Calculated properties

Crystal	Space group	Case	Theory	Volume [Å³/atom]	experiment
K2GdIn7	Cmcm	-	PBE+U	30.0	-
Pb	No. 229	-	PBEsol+D3(BJ)	28.3	Pb (Fm-3m): volume 30.32 Å³/atom (diffraction)
Mg3ZnO4	R-3m	-	GGA-PBE	9.9	-
GeSiC	No. 44	(001) biaxial strain, ε = -2%	GFN1-xTB (tight binding)	15.0	-